Task: estimate the WC result for Ag3Sn [Fm-3m].
Answer: V/N 18.6 Å³ per atom
As measured, Ag3Sn (Pmmn) has a volume of 18.49 Å³/atom (diffraction).

Task: estimate the DFT-PBE result for alpha-quartz germanium dioxide.
Answer: V/N 14.4 Å³ per atom
As measured, it has a volume of 13.54 Å³/atom (298 K, diffraction).

Task: estimate the SevenNet-l3i5 (machine-learned potential) result for NbMn2Al [Fm-3m].
Answer: V/N 13.6 Å³ per atom

Task: estimate the Stillinger-Weber (force field) result for Zn2SSe [P3m1].
Answer: V/N 21.4 Å³ per atom

Q: What does EAM (force field) give for hcp silver [P63/mmc] (-1.5% (0001) biaxial strain)?
A: The V/N is 16.8 Å³ per atom.
Experimentally, unstrained Ag (P63/mmc) has a volume of 17.81 Å³/atom (diffraction).

Task: estimate the DFT-PBEsol result for SnHfGe2 [R3m].
Answer: V/N 28.2 Å³ per atom

Task: estimate the DFT-PBEsol result for TiO2(B) [C2/m] (-1% biaxial strain in the (001) plane).
Answer: V/N 11.7 Å³ per atom
In experiments on unstrained TiO2 (P42/mnm), the volume is 10.40 Å³/atom (diffraction).

Task: estimate the PET-MAD-S 1.6 (machine-learned potential) result for Ta3NbC4 [R-3m] (+3% biaxial strain in the (0001) plane).
Answer: V/N 11.5 Å³ per atom

Q: What does BLYP give for ordered Hf0.5Ti0.5Mo [P2/m] (under 1.5 GPa pressure)?
A: The V/N is 17.7 Å³ per atom.

Q: What does DFT-PBEsol give for CsK2 [P63/mmc] (-3% (0001) biaxial strain)?
A: The V/N is 67.6 Å³ per atom.

Task: estimate the SevenNet-0 (machine-learned potential) result for ScYO3 [R-3].
Answer: V/N 13.4 Å³ per atom

Q: What does DFT (r2SCAN) give for InScAl2O6 [P21/c] (-0.5% (001) biaxial strain)?
A: The V/N is 10.8 Å³ per atom.